Compound	Symmetry	Method	Average volume per atom [Å^3/atom]	experiment
cubic VCr3	Fm-3m	DFT (LDA)	11.2	-
beta-Li3Sb	-	PET-OMAD-S (machine-learned potential)	17.0	volume 17.64 Å³/atom (diffraction)